Calculated properties

Experiment gives C (Fd-3m) a smallest direct gap of 7.3 eV (diamond, Γ25'v to Γ15c). HSE06@PBE predicts that cubic diamond (C) has a theoretical lowest direct band-gap energy E_dir of 6.906 eV. DFT-PBEsol gives In1 N3 Sc2 (space group P-3m1) a theoretical lowest direct band-gap energy E_dir of 2.049 eV. WC gives the (10-10) surface plane of As1 In6 P2 Sb3 (space group P31m) (20.1 Å film) (remark: doubtful: the gap is so narrow that the bands may be crossed or inverted) a theoretical lowest direct band-gap energy E_dir of 0.190 eV. hybrid DFT (HSE06) gives the (100) surface plane of Br1 Cu3 I2 (space group Imm2) (8.5 Å film) a theoretical lowest direct band-gap energy E_dir of 2.950 eV. When Al0.75Ga0.25N (alloy, wurtzite, P63mc) is measured, the band gap is 5.25 eV (film, 300 K, deep-UV photoluminescence). DFT-PBEsol predicts that the (11-20) surface plane of Al3 Ga1 N4 (space group P3m1) (4.7 Å film) has a theoretical lowest direct band-gap energy E_dir of 1.814 eV. Experimentally, bulk Mo0.5W0.5S2 (alloy, P63/mmc) has a smallest direct gap of 1.86 eV (300 K, A exciton transition energy, exciton binding not added). revTPSS predicts that a 2D form of Mo1 S4 W1 (space group Pm) (2 layers) has a theoretical lowest direct band-gap energy E_dir of 1.685 eV. In the lab, SnS2 (P-3m1) shows a smallest direct gap of 2.88 eV (optical measurement). HSE06@PBE predicts that 4H-SnS2 (space group P63mc) has a theoretical lowest direct band-gap energy E_dir of 2.212 eV. PBE0@PBE gives La1 O4 Ta1 (space group C2/c) a theoretical lowest direct band-gap energy E_dir of 6.795 eV. HSEsol predicts that the (010) surface plane of Ag1 Hf1 Rb1 Te3 (space group P2_1/m) (8.3 Å film) has a theoretical lowest direct band-gap energy E_dir of 1.898 eV. PBEsol+D3(BJ) gives the (11-20) surface plane of Al2 In1 P3 (space group P3m1) (6.0 Å film) a theoretical lowest direct band-gap energy E_dir of 0.571 eV. PBEsol+D3(BJ) predicts that Ga2 In1 N3 (space group Cmc2_1) has a theoretical lowest direct band-gap energy E_dir of 0.995 eV. When bulk F1 K1 (NaCl structure, Fm-3m) is measured, the band gap is 11.0 eV (approximate value). hybrid DFT (HSE06) gives the (001) surface plane of F1 K1 (space group Fm-3m) (10.6 Å film) a theoretical lowest direct band-gap energy E_dir of 6.723 eV. In experiments on AlN (P63mc), the band gap is 6.02 eV (298 K, direct). PBE+D3 predicts that w-AlN has a theoretical lowest direct band-gap energy E_dir of 4.133 eV. As measured, BiI3 (R-3) has a smallest direct gap of 1.96 eV (single crystal, spectroscopic ellipsometry). hybrid DFT (HSE06) gives BiI3 (space group P-31m) a theoretical lowest direct band-gap energy E_dir of 2.824 eV. PBE+D3(BJ) gives a 2D form of Ga3 In3 Se4 Te2 (space group Cm) (2 layers) a theoretical lowest direct band-gap energy E_dir of 1.158 eV. As measured, SiO2 (P42/mnm) has an optical gap of 8.75 eV (single crystal, 290 K, optical absorption threshold). PBE+D3(BJ) predicts that stishovite (SiO2) (space group P42/mnm) has a theoretical lowest direct band-gap energy E_dir of 5.025 eV. PBE0@PBE predicts that Cd2 Hg1 S1 Te2 (space group Imm2) has a theoretical lowest direct band-gap energy E_dir of 1.462 eV. PBE0@PBE gives the (010) surface of GeSiO4 (space group Cmmm) (6.2 Å film) a theoretical lowest direct band-gap energy E_dir of 4.974 eV. In experiments on bulk MgTe (β, wurtzite, P63mc), the band gap is 3.49 eV (direct). HSE06@PBE predicts that the (10-10) surface plane of wurtzite MgTe (12.0 Å film) has a theoretical lowest direct band-gap energy E_dir of 3.187 eV. HSE06@PBE predicts that a sheet of Mo3S4Se2 (space group Cm) (1 layer) has a theoretical lowest direct band-gap energy E_dir of 2.259 eV. Experimentally, bulk SiC (3C, F-43m) has a smallest direct gap of 6.0 eV (298 K). HSE03 predicts that the (11-20) surface of SiC (space group P-6m2) (10.8 Å film) has a theoretical lowest direct band-gap energy E_dir of 1.702 eV. HSEsol gives the (100) surface of InGaAl2N4 (space group I-4) (4.6 Å film) a theoretical lowest direct band-gap energy E_dir of 1.672 eV. DFT-PBE predicts that the (110) surface plane of diamond-cubic Ge (6.0 Å film, hydrogen-capped) has a theoretical lowest direct band-gap energy E_dir of 1.474 eV. PBE+D3(BJ) predicts that the (11-20) surface plane of Al1 As3 Ga2 (space group P3m1) (4.0 Å film) has a theoretical lowest direct band-gap energy E_dir of 1.779 eV.